NbPt2 (Fd-3m) by DFT (PBEsol) → volume 16.2 Å³ per atom [measured: NbPt2 (Immm): volume = 15.60 Å³/atom (diffraction)]
tetragonal Hf3Nb3Ru4Ir2 (P4/mmm) by HSE06 hybrid DFT → volume 16.4 Å³ per atom
Ag4TeSe5 (I4/m) by r2SCAN meta-GGA → volume 21.9 Å³ per atom
rhombohedral BaIrRh2In4 (R-3m), +4.5% biaxial strain in the (11-20) plane by DFT (PBEsol) → volume 23.4 Å³ per atom
triclinic CH8N4O4S (P-1), at 0.5 GPa by r2SCAN+D3(BJ) → volume 8.3 Å³ per atom
SiAl2C (R-3m) by r2SCAN meta-GGA → volume 14.2 Å³ per atom
IrRhSn4 (P4/mmm) by SCAN → volume 20.8 Å³ per atom
V3GaO8 (Cm), no spin by DFT (PBEsol) → volume 11.1 Å³ per atom
rhombohedral SnPb4Se4Te (R3m) by r2SCAN+rVV10 → volume 29.6 Å³ per atom
orthorhombic Mg4Sn3S7 (Imm2), at 0.5 GPa by HSE06 hybrid DFT → volume 20.7 Å³ per atom
trigonal HfMnCrO6 (P312) by DFT (PBEsol) → volume 10.2 Å³ per atom
monoclinic C3HClTe3 (P21/c), at 4 GPa by r2SCAN+D3(BJ) → volume 19.3 Å³ per atom
trigonal Ta4Al2CN (P312) by PET-OMat-S (machine-learned potential) → volume 14.3 Å³ per atom
orthorhombic silicon monotelluride (SiTe) (Cmc21), started as Cmc21 by DFT-LDA → volume 26.4 Å³ per atom
rhombohedral Zr2InN (R3m) by PET-OMAD-S (machine-learned potential) → volume 17.1 Å³ per atom
trigonal Li14Mn2O9 (P-3), +1% biaxial strain in the (0001) plane by HSE06 hybrid DFT → volume 9.4 Å³ per atom
orthorhombic Ca8BiPTe4Br2 (C222) by PET-OMat-S (machine-learned potential) → volume 31.2 Å³ per atom
trigonal GaBN2 (P3m1) by DFT-LDA → volume 8.4 Å³ per atom
rhombohedral TiPt2S6 (R-3), at 6 GPa by r2SCAN+D3(BJ) → volume 17.1 Å³ per atom
cubic Fe7Cu (Fm-3m) by EAM (force field) → volume 11.9 Å³ per atom
orthorhombic copper germanide by mBEEF → volume 12.3 Å³ per atom
Hf4ZrS10 (C2/m) by r2SCAN+D3(BJ) → volume 22.3 Å³ per atom
tetragonal KV2S2O (P4/mmm), -0.8% biaxial strain in the (001) plane by DFT (PBEsol) → volume 17.0 Å³ per atom
rhombohedral Sr8Ir4CoPd3 (R3m) by r2SCAN meta-GGA → volume 33.1 Å³ per atom
trigonal V3NbAl2N2 (P3m1) by r2SCAN meta-GGA → volume 12.1 Å³ per atom
Mo2VSe2Te4 (P3m1) by rev-vdW-DF2 → volume 24.3 Å³ per atom
monoclinic ScHf5 (Cm), at 1 GPa by DFT (PBEsol) → volume 21.5 Å³ per atom
stannite copper cadmium tin sulfide, +1% uniaxial strain along [110] by PET-OMat-S (machine-learned potential) → volume 21.8 Å³ per atom
tetragonal Sc3Pd2Ag (P4/mmm) by mBEEF → volume 18.6 Å³ per atom
trigonal NaLiZnTe2 (P3m1), -1.5% biaxial strain in the (0001) plane by r2SCAN meta-GGA → volume 25.6 Å³ per atom
trigonal Nb2MoReSe8 (P3m1), -1% biaxial strain in the (0001) plane by rVV10 → volume 21.8 Å³ per atom
BaPbCl4 (P4/mmm) by r2SCANh → volume 30.6 Å³ per atom